Simulation summary

Q: What does rVV10 give for monoclinic Sn3Pt2S10 (space group C2/m)?
A: The calculated minimum vertical band gap is 1.101 eV.

Q: What does SCAN+rVV10 give for MgHgS2 (space group Cm)?
A: The hole effective mass (harmonic mean over directions) is 0.448 mₑ.

Q: What does hybrid DFT (HSE06) give for monoclinic Ba2Cu2SSe2 (space group C2/m)?
A: The calculated widest band gap in the vicinity of the Fermi level is 2.000 eV and the calculated energy separation between the highest filled and lowest empty states is 2.000 eV.

Q: What does SOGGA give for a (110)-oriented tetragonal Ti3Co2Cu surface (space group P4/mmm) (8.3 Å film)?
A: The calculated band-gap energy is 0.0 eV.

Q: What does DFT (r2SCAN) give for a (001)-oriented cubic FeSeS surface (space group P213) (5.5 Å film)?
A: The surface formation energy is 1.0 J m-2.

Q: What does r²SCAN+rVV10 give for a two-dimensional crystal of monoclinic Hf2TiS5Se (space group Cm) (1 layer)?
A: The cleaving energy is 0.3 J m-2.

Task: estimate the BEEF-vdW result for orthorhombic Cd6Te5Se (space group I222).
Answer: calculated band-gap energy 0.2 eV

Task: estimate the vdW-DF3-opt1 result for Sr_La in rhombohedral La6NbO12 (space group R-3) (1 in 12) (remark: doubtful: the average over energy may be far from the value at the Fermi level itself, and can even change the other way).
Answer: electronic DOS in a window of about ±0.4 eV centered on the Fermi energy 0.910 states/eV per atom

Q: What does DFT (r2SCAN) give for neutral V_K in monoclinic RbKSe5 (space group Cm) (28-atom cell)?
A: The average outward displacement of the defect's nearest neighbors is 0.048 Å and the largest displacement of a host atom is 0.285 Å.

Q: What does DFT (r2SCAN) give for monoclinic BaZrAs2O8 (space group C2/m)?
A: The lattice parameter a is 8.631 Å, the unit-cell edge length b is 5.590 Å and the lattice constant c is 7.992 Å.

Task: estimate the HISS result for orthorhombic Mg3Y2Co2 (space group Cmmm).
Answer: calculated band-gap energy 0.0 eV

Q: What does DFT (r2SCAN) give for monoclinic Ta2Re4W (space group C2/m)?
A: The electronic DOS in a window of about ±0.4 eV centered on the Fermi energy is 0.615 states/eV per atom and the ΔH_mix relative to Ta2W5 (C2/m) and Ta2Re5 (C2/m) is -36.36 meV/atom.

Q: What does DFT (r2SCAN) give for Co_Fe in cubic TaRuFeAl (space group F-43m) (1 in 8)?
A: The net spin magnetic moment per cell is 1 Bohr magnetons and the highest spin moment of any atom is 1.102 Bohr magnetons.

Q: What does SCAN+rVV10 give for monoclinic MnPtSe4 (space group P2/m)?
A: The highest spin moment of any atom is 3.440 Bohr magnetons.

Q: What does hybrid DFT (HSE06) give for P substituting for As in Pd4Cu3As (space group I4/mmm) (1 in 4)?
A: The electronic DOS in a window of about ±0.4 eV centered on the Fermi energy is 0.295 states/eV per atom.

Task: estimate the DFT (LDA) result for tetragonal Mn2AgAuCu2Al2 (space group P-4m2) (remark: doubtful).
Answer: electronic DOS in a window of about ±0.4 eV centered on the Fermi energy 0.373 states/eV per atom and spin polarization near E_F -19.91 %

Task: estimate the HSE12 result for tetragonal CaMg5La2 (space group I4/mmm).
Answer: electronic DOS in a window of about ±0.2 eV centered on the Fermi energy 0.477 states/eV per atom

Task: estimate the OFR2 result for Ag2Al (space group P2/m).
Answer: electronic DOS in a window of about ±0.4 eV centered on the Fermi energy 0.264 states/eV per atom

Q: What does DFT-PBEsol give for the (100) surface of VMo5 (space group Cmmm) (4.4 Å film)?
A: The calculated band-gap energy is 0.0 eV.

Task: estimate the DFT-PBEsol result for hexagonal La2NiCuGe2 (space group P-6m2).
Answer: K_0 90 GPa

Q: What does BLYP give for a (110)-oriented tetragonal Pt2Ni3Al5 surface (space group P4/mmm) (8.3 Å film)?
A: The electronic DOS in a window of about ±0.2 eV centered on the Fermi energy is 0.444 states/eV per atom.

Q: What does B1WC give for orthorhombic Cu2ZnGeS2Se2 (space group Fmm2)?
A: The calculated widest band gap in the vicinity of the Fermi level is 1.076 eV and the calculated energy separation between the highest filled and lowest empty states is 1.076 eV.
In experiments on Cu2ZnGeS2Se2 (alloy, I-4), the band gap is 1.69 eV (film, external quantum efficiency edge).

Task: estimate the DFT (r2SCAN) result for Ga_Al (6-fold site) in sillimanite (Al2SiO5) (1 in 8).
Answer: lattice parameter a 7.719 Å, unit-cell edge length b 5.792 Å, lattice constant c 7.526 Å, ⟨d_NN⟩ (dopant site, 6-fold coordination) 1.973 Å and relative change in mean atomic volume 1.313 %

Q: What does HISS give for the (100) surface of LaIr2GeSi (space group I4mm) (16.5 Å film) (remark: doubtful: it includes the strain energy of another functional's geometry)?
A: The surface formation energy is 1.9 J m-2.

Task: estimate the DFT-PBEsol result for hexagonal TbPtP (space group P-6m2).
Answer: electronic DOS in a window of about ±0.2 eV centered on the Fermi energy 2.490 states/eV per atom, mean Fermi velocity ⟨v_F⟩ 0.839 10⁵ m/s, spin polarization near E_F -84.51 % and highest spin moment of any atom 5.902 Bohr magnetons

Task: estimate the r²SCAN+rVV10 result for monoclinic Ba3Hf3As5P (space group Cm).
Answer: E_form -1.3 eV atom⁻¹

Q: What does vdW-DF2 give for a (110)-oriented monoclinic CaV3O8 surface (space group C2/m) (9.3 Å film)?
A: The ionisation energy is 5.7 eV.

Q: What does DFT (r2SCAN) give for monoclinic Ba2NiB2O6 (space group C2/m)?
A: The lattice parameter a is 9.311 Å, the unit-cell edge length b is 5.302 Å, the lattice constant c is 6.221 Å, the ρ_calc is 5.522 g/cm³, the mean nearest-neighbour (NN) spacing is 1.695 Å and the angle between the a and c axes of the conventional cell is 118.0 deg.

Task: estimate the r²SCAN+SOC result for neutral V_Zn in orthorhombic ScZnSn (space group Pnma) (24-atom cell, from the pure elements) (remark: doubtful: it includes the strain energy of another functional's geometry).
Answer: E_f 0.2 eV

Task: estimate the DFT-PBEsol result for a (100)-oriented tetragonal HfNb2Ga2 surface (space group P4/mbm) (14.0 Å film).
Answer: surface formation energy 2.7 J m-2

Q: What does DFT-PBEsol give for neutral He_i in tetragonal TiPt6Ga (space group P4/mmm) (32-atom cell, from the pure elements)?
A: The E_f is 4.1 eV.

Q: What does BLYP give for a (101)-oriented tetragonal Co2CuAl3 surface (space group P4/mmm) (13.4 Å film)?
A: The WF is 3.9 eV.